Within PBE, INTi₂ (P6̄m2) is found to have a volumetric mass density of 6.312 g/cm³, a mean nearest-neighbour (NN) spacing of 2.400 Å, a lattice parameter a of 3.237 Å, a unit-cell parameter c of 6.859 Å and a mean I-site bond distance (CN = 6) of 2.886 Å.

Ge₃PdPt₃Si (Pm) was studied in PBEsol, where its volumetric mass density equals 12.33 g/cm³, its mean nearest-neighbour (NN) spacing equals 2.464 Å, its lattice parameter a equals 5.689 Å, its b lattice parameter equals 3.660 Å, its unit-cell parameter c equals 6.064 Å and its angle between the a and c axes of the conventional cell equals 90.20 degrees.

In experiments on Ag3Sb (dyscrasite, Pmm2), the density is 9.74 g/cm³. Ag₃Sb (Pm3̄m) was studied in LDA, where its volumetric mass density equals 10.34 g/cm³, its mean nearest-neighbour (NN) spacing equals 2.935 Å, its lattice parameter a equals 4.151 Å and its mean Ag-site bond distance (CN = 12) equals 2.935 Å.

Measurements on BaTiO3 (R3m) find a = 5.654, c = 6.953 Å (diffraction). Measurements on BaTiO3 (P4mm) find a density of 6.1 g/cm³ (filler, printed as specific gravity). Within PBEsol, rhombohedral barium titanate is found to have a volumetric mass density of 6.100 g/cm³, a mean nearest-neighbour (NN) spacing of 2.062 Å, a lattice parameter a of 5.636 Å, a unit-cell parameter c of 6.924 Å and a d_min(Ti–any atom) of 1.888 Å.

Within rev-vdW-DF2, B₂In₂N₃P (Pmm2) is found to have a volumetric mass density of 4.381 g/cm³, a mean nearest-neighbour (NN) spacing of 1.834 Å, a lattice parameter a of 3.449 Å, a b lattice parameter of 6.372 Å, a unit-cell parameter c of 5.592 Å and a mean In-site bond distance (CN = 3) of 1.930 Å.

Experimentally, SiO2 (α-tridymite) has a density of 2.26 g/cm³. pyrite-type SiO2 (Pa-3) was studied in PBEsol, where its volumetric mass density equals 4.514 g/cm³, its mean nearest-neighbour (NN) spacing equals 1.821 Å, its lattice parameter a equals 4.455 Å and its mean O-site bond distance (CN = 3) equals 1.821 Å.

Experiment gives MgCO3 (R-3c) a density of 3 g/cm³ (magnesite, 288 to 293 K) and a = 4.633, c = 15.018 Å (powder XRD). Within PBE, magnesite (MgCO3) (R-3c) is found to have a volumetric mass density of 2.912 g/cm³, a mean nearest-neighbour (NN) spacing of 1.463 Å, a lattice parameter a of 4.685 Å, a unit-cell parameter c of 15.18 Å and a mean C-site bond distance (CN = 6) of 2.142 Å.

Experimentally, Ti (P63/mmc) has a density of 4.507 g/cm³ (hexagonal, 298 K) and a = 2.95, c = 4.683 Å (α, hcp). hcp titanium was studied in PBE, where its volumetric mass density equals 4.583 g/cm³, its mean nearest-neighbour (NN) spacing equals 2.876 Å, its lattice parameter a equals 2.936 Å, its unit-cell parameter c equals 4.647 Å and its mean Ti-site bond distance (CN = 12) equals 2.906 Å.

MnZr₃ (P4/mmm) was studied in PBE, where its volumetric mass density equals 6.964 g/cm³, its mean nearest-neighbour (NN) spacing equals 2.864 Å, its lattice parameter a equals 3.237 Å, its unit-cell parameter c equals 7.477 Å and its d_avg (Zr site to first-shell neighbours) equals 3.157 Å.

Within PBEsol, AlGe₂O₆Ta (Fm3̄m) is found to have a volumetric mass density of 6.653 g/cm³, a mean nearest-neighbour (NN) spacing of 2.043 Å, a lattice parameter a of 7.654 Å and a mean Ge-site bond distance (CN = 12) of 2.707 Å.

O₈SiSn₃ (Cmmm) was studied in PBE, where its volumetric mass density equals 6.242 g/cm³, its mean nearest-neighbour (NN) spacing equals 1.928 Å, its lattice parameter a equals 6.607 Å, its b lattice parameter equals 6.622 Å, its unit-cell parameter c equals 6.229 Å and its mean Si-site bond distance (CN = 6) equals 1.844 Å.

CoGa₂O₄ (cobalt gallate) (Fd3̄m) (+1% [110] uniaxial strain) was studied in PBE, where its volumetric mass density equals 5.759 g/cm³, its mean nearest-neighbour (NN) spacing equals 2.001 Å, its d_min(Co–first shell) equals 1.991 Å, its longest Co bond length in the first coordination shell equals 1.998 Å and its average lateral strain equals -0.306 %.

Within PBE+D3(BJ), ReS₂Te₂W (P6̄m2) is found to have a volumetric mass density of 9.165 g/cm³, a mean nearest-neighbour (NN) spacing of 2.558 Å, a lattice parameter a of 3.379 Å, a unit-cell parameter c of 12.63 Å and a mean W-site bond distance (CN = 6) of 2.708 Å.

Measurements on unstrained CoSi (cubic, P213) find a density of 6.6 g/cm³. B20 cobalt monosilicide (P2₁3) (+1.5% biaxial strain parallel to (001)) was studied in PBE, where its volumetric mass density equals 6.529 g/cm³, its mean nearest-neighbour (NN) spacing equals 2.319 Å, its d_min(Co–first shell) equals 2.319 Å, its longest Co bond length in the first coordination shell equals 2.753 Å and its strain along the (001) plane normal equals -1.113 %.

When CuO (monoclinic, C2/c) is measured, the density is 6.45 g/cm³ (293 K). CuO (P63/mmc) was studied in r2SCAN, where its volumetric mass density equals 5.218 g/cm³, its mean nearest-neighbour (NN) spacing equals 1.836 Å, its lattice parameter a equals 3.180 Å, its unit-cell parameter c equals 17.34 Å and its d_avg (O site to first-shell neighbours) equals 2.176 Å.

When AlSb (zincblende, F-43m) is measured, the density is 4.22 g/cm³. Within PBEsol, rock-salt aluminum antimonide is found to have a volumetric mass density of 5.334 g/cm³, a mean nearest-neighbour (NN) spacing of 2.850 Å, a lattice parameter a of 5.700 Å and a mean Al-site bond distance (CN = 6) of 2.850 Å.